Computed values

When Cu2HgGeS2Te2 (space group C2) (+1% biaxial strain in the (010) plane) is calculated with GGA-PBEsol, the softest optical mode frequency at q = 0 (negative if unstable) is 40.55 1/cm. Experiment gives NbNi3 (Pmmn) a = 4.26, b = 5.116, c = 4.565 Å (diffraction, on the paper's own axes). We ran r²SCAN on delta-NbNi3 (-2% uniaxial strain along [010]) and found that its lattice constant a is 4.233 Å, its b lattice parameter is 4.964 Å, its unit cell dimension c is 4.544 Å, its ρ is 9.359 g/cm3, its average nearest-neighbour interatomic distance is 2.481 Å and its distance from nickel to the closest atom in its first coordination shell is 2.475 Å. When MgTl2SiTe4 (space group I-42m) is calculated with AM05, the formation energy from the elements is -0.4 eV per atom. When ordered Mg0.5Zn0.5RuGa (space group #164) is calculated with PET-MAD-S 1.6 (machine-learned potential), the softest optical mode frequency at q = 0 (negative if unstable) is 110.3 1/cm. When TiRhAg2 (space group #139) is calculated with rev-vdW-DF2, the calculated energy band gap is 0.0 eV. We ran LDA on SO2 (space group P1) (at 2 GPa) and found that its softest optical mode frequency at q = 0 (negative if unstable) is 115.6 1/cm. When La3CoSn (space group Pm-3m) (+0.8% biaxial strain in the (111) plane) is calculated with HSE (remark: without LO-TO splitting), the highest optical phonon frequency at Γ is 123 1/cm. When In2Pd3Zn (space group P4/mmm) (on the lattice of Mg2Pd3Zn) is calculated with HSE, the calculated energy band gap is 0.0 eV. When Rb2HgGeSe4 (space group #121) (-0.5% biaxial strain in the (100) plane) is calculated with GGA-PBEsol, the average volume per atom is 29 Å3/atom. We ran HSE03 on Sc2Se (space group #129) and found that its average volume per atom is 22 Å3/atom. As measured, unstrained BiFeO3 (R3c) has a volume of 12.47 Å³/atom (295 K, diffraction). We ran r²SCAN on rhombohedral BiFeO3 (space group #161) (-2% biaxial strain in the (10-10) plane) and found that its average volume per atom is 12 Å3/atom. When Ta2Ti3CN4 (space group #187) is calculated with HSE, the calculated energy band gap is 0.0 eV. We ran r²SCAN on ZrAg2 (space group #139) and found that its average DOS within approximately ±0.2 eV of the Fermi level is 0.534 states/eV per atom, its average Fermi velocity is 2.608 10⁵ m/s, its polarization-averaged intraband plasma energy is 2.300 eV, its intraband plasma frequency ωp (E ∥ ab) is 2.551 eV, its unscreened plasma frequency along c is 1.687 eV and its direction-averaged ρλ is 29.91 10⁻¹⁶ Ω m². When ordered Sr0.25Ca0.75Cl2 (space group #221) is calculated with r²SCAN, the average volume per atom is 26 Å3/atom. We ran optB88-vdW on B4P2AsSb (space group #160) and found that its directional harmonic mean hole mass ⟨1/mh*⟩⁻¹ is 0.311 m0. We ran TPSS on Ti3Pd (space group #139) and found that its average Fermi velocity is 1.848 10⁵ m/s. When ordered Ga0.5Al0.5BP2 (space group #38) is calculated with HSEsol, the calculated min. direct gap is 1.425 eV. Measurements on SrTl (Pm-3m) find a = 4.032 Å (CsCl type (B2), X-ray diffraction). When SrTl (space group #221) is calculated with GGA-PBEsol, the ρ is 7.447 g/cm3, the average nearest-neighbour interatomic distance is 3.484 Å, the lattice constant a is 4.023 Å and the mean distance between the strontium site and the 8 closest atoms is 3.484 Å. When KSrTlCl6 (space group #149) is calculated with MACE-MPA-0 (machine-learned potential), the formation energy from the elements is -1.7 eV per atom. When SrMgAlNbO6 (space group #216) is calculated with GGA-PBEsol (remark: doubtful: the cell and its end members may not have kept one structure), the energy relative to the composition-weighted average of Sr2AlNbO6 and Mg2AlNbO6 in their Fm-3m forms is 8.517 meV atom⁻¹. We ran r²SCAN on Na2CoO2 (space group #166) (remark: without LO-TO splitting) and found that its highest optical phonon frequency at Γ is 471 1/cm. We ran GGA-PBEsol on hexagonal YSi2 (+2.4% uniaxial strain along [1-100]) (remark: without LO-TO splitting) and found that its highest optical phonon frequency at Γ is 440 1/cm. We ran PET-MAD-S 1.6 (machine-learned potential) on BaSnF6 (space group #166) and found that its formation energy from the elements is -3.4 eV per atom. We ran GGA-PBEsol on K3AuS2 (space group R-3c) and found that its static k value is 7. When CuAl5 (space group #47) (on the lattice of AgAl5) is calculated with r²SCAN, the average nearest-neighbour interatomic distance is 2.776 Å and the mean distance between the copper site and the 12 closest atoms is 2.805 Å. When ordered Hf0.25Zr0.5Ti0.25O2 (space group #121) (+2% biaxial strain in the (001) plane, other dimensions held) is calculated with LDA, the calculated energy band gap is 3.4 eV. When Ni2PtPd (space group P4/mmm) is calculated with SCAN, the net magnetization is 0.6 μ_B/atom. When Zr3Nb2TiN6 (space group P3m1) is calculated with MACE-MPA-0 (machine-learned potential), the bulk modulus B0 is 281 GPa. When BeZn3S2Se2 (space group Pm) is calculated with HSE (remark: without LO-TO splitting), the highest optical phonon frequency at Γ is 491 1/cm. We ran GGA-PBEsol on AgInTe2O8 (space group C2/m) (remark: without LO-TO splitting) and found that its highest optical phonon frequency at Γ is 791 1/cm. When AlNbO4 (space group #14) is calculated with r²SCAN (remark: without LO-TO splitting), the highest optical phonon frequency at Γ is 865 1/cm. When Sc2CuAgSe4 (space group Cm) is calculated with LMBJ, the calculated energy band gap is 1.4 eV.